Simulation summary

SnZnCs₂ in Cmcm by HSE06 => computed band gap Eg 0.99 eV
Au₆MnLi in Fm3̄m by r²SCAN => computed band gap Eg 0.00 eV
Ta₆O in P1̄ by r²SCAN => computed band gap Eg 0.00 eV
NbTiMgLiO₆ in R3 by r²SCANh => computed band gap Eg 5.18 eV
CsTlCl2 in Fm-3m by r²SCAN => computed band gap Eg 4.31 eV
CdAl2GeN4 in Pmn21 by HSE06 => computed band gap Eg 3.41 eV
Cd₂B₉N₉ in P6̄ by r²SCAN => computed band gap Eg 0.00 eV
Nb₂Ti₃Cu₂O₁₂ in P1̄, spin-unpolarized by HSE06 => computed band gap Eg 2.15 eV
SF₇B in P23 by HSE06 => computed band gap Eg 7.71 eV
Hf₈AgNdCa₂Ba₄O₂₄ in Pmm2 by HSE06 (remark: 4f levels left out) => computed band gap Eg 4.43 eV
MgPb₄SeS₄ in I4/m by r²SCAN+rVV10 => computed band gap Eg 1.31 eV
Ag₂CaSrAs₂ in P3̄m1 by HSE06 => computed band gap Eg 0.38 eV
SiSe in P6₃mc by HSE06 => computed band gap Eg 2.46 eV
monoclinic GaAlO3 in C2/m by DD-r²SCANH with spin-orbit coupling => computed band gap Eg 6.83 eV [measured: GaAlO3 (alloy, R-3c): band gap = 6.45 eV (film, XPS energy-loss onset)]
MgSi₄C₄ in R3̄m by HSEsol => computed band gap Eg 2.31 eV
AlP in Iba2 by HSE06 => computed band gap Eg 2.73 eV [measured: AlP (phase not stated): band gap = 2.45 eV (approximate)]